{"formula": "dicalcium cuprate", "sg": "Immm, #71", "xc": "SCAN", "a [Å]": 3.240, "b [Å]": 3.766, "lattice parameter c [Å]": 12.110, "measured": "a = 3.259, b = 3.779, c = 12.239 Å (diffraction, on the paper's own axes)"}
{"formula": "wurtzite GaN", "sg": "P63mc", "xc": "B3LYP", "a [Å]": 3.211, "lattice parameter c [Å]": 5.230, "measured": "a = 3.189, c = 5.186 Å (wurtzite, 298 K)"}